Computed values

compound; space group; method; bulk modulus [GPa]; experiment
AuCu; R-3m; PET-OMAD-S (machine-learned potential); 157; AuCu (alloy, Fm-3m): bulk modulus 163 GPa ((C11+2C12)/3 from measured elastic constants)
Al4PAs2Sb; R3m, No. 160; PBEsol; 69; -
KTlI2; R3m, No. 160; PET-MAD-S 1.6 (machine-learned potential); 13; -
Al2S2Se; Cc, No. 9; PET-OMat-S (machine-learned potential); 27; -